First-principles data

At the PBE level, Ga<sub>2</sub>AlP<sub>2</sub>Sb in No. 156 shows a shear modulus (VRH average) of 37.83 GPa, a Young's modulus (Voigt–Reuss–Hill average) of 94.81 GPa, an elastic stiffness constant C<sub>11</sub> of 118.7 GPa, an elastic stiffness constant C<sub>12</sub> of 41.69 GPa, an elastic stiffness constant C<sub>13</sub> of 30.21 GPa and an elastic stiffness constant C<sub>33</sub> of 134.9 GPa.
According to PET-OMAD-S (machine-learned potential), Nb4AsP3 in C2 has a shear modulus (VRH average) of 88.92 GPa and a Young's modulus (Voigt–Reuss–Hill average) of 227.8 GPa.
At the GFN1-xTB (tight binding) level, Ga<sub>4</sub>PAs<sub>2</sub>Sb in No. 38 shows a shear modulus (VRH average) of 28.83 GPa, a Young's modulus (Voigt–Reuss–Hill average) of 74.37 GPa, an isotropic Poisson ratio (VRH) of 0.290, a H<sub>V</sub> (empirical estimate) of 4.354 GPa, a v<sub>L</sub> (polycrystal) of 4.474 km s⁻¹ and a polycrystalline transverse sound velocity of 2.434 km s⁻¹.
In the lab, Ni3Fe (Pm-3m) shows a C11 of 250.8 GPa (rectangular parallelepiped resonance), a C12 of 148 GPa (298 K) and a C44 of 124 GPa (298 K). According to MACE-MPA-0 (machine-learned potential), awaruite (Ni<sub>3</sub>Fe) has a shear modulus (VRH average) of 103.2 GPa, a Young's modulus (Voigt–Reuss–Hill average) of 266.4 GPa, an elastic stiffness constant C<sub>11</sub> of 307.7 GPa, an elastic stiffness constant C<sub>12</sub> of 164.3 GPa, an elastic stiffness constant C<sub>44</sub> of 131.7 GPa and an isotropic Poisson ratio (VRH) of 0.291.